Calculated properties

- ordered GaSe₀.₅S₀.₅ (P6₃mc): r2SCAN+rVV10 mass density 4.51 g/cc, E_compound − E_competing phases 11 meV/atom, atomization energy per atom 3.67 eV/atom
- La₂PtSi₃ (Imm2): r2SCAN meta-GGA mass density 7.06 g/cc, E_compound − E_competing phases 56 meV/atom, atomization energy per atom 5.64 eV/atom, density of states at the Fermi level 0.38 per eV per atom
- CuZn2(AsO4)2 (P-1): r2SCAN meta-GGA cell volume per atom 12.0 A^3/atom; vs experimental value: volume 12.04 Å³/atom (diffraction)
- LaYNiZn₃ (Cm): DFT (PBE) E_f -0.36 eV/atom
- Cs₅(O₂)₂(OH)₃·H₂O (P1): r2SCAN meta-GGA cell volume per atom 19.3 A^3/atom
- ThFeB (I4₁md): r2SCAN meta-GGA mass density 9.98 g/cc, atomization energy per atom 5.67 eV/atom, density of states at the Fermi level 0.492 per eV per atom
- La₄BiO₄I (P4/mmm): HSE06 hybrid DFT theoretical electronic band gap 0.00 eV
- HfTaGaC (P63mc): DFT (PBE) total magnetic moment per atom 0.00 μB per atom
- Fr₃SnBr₅ (P4/mmm): r2SCAN+rVV10 cell volume per atom 46.2 A^3/atom
- Zr2Al3C4 (P3m1): r2SCAN meta-GGA elastic shear modulus 152 GPa, Young's modulus E 364 GPa; vs experimental value: Zr2Al3C4 (P63mc): shear modulus 152 GPa (ceramic), Young's modulus 362 GPa (ceramic)
- EuOs₄Si₂P₂ (I4/mmm): r2SCAN meta-GGA E_f -0.52 eV/atom
- Na₂Hg₂O₃ (Imm2): r2SCAN meta-GGA cell volume per atom 16.6 A^3/atom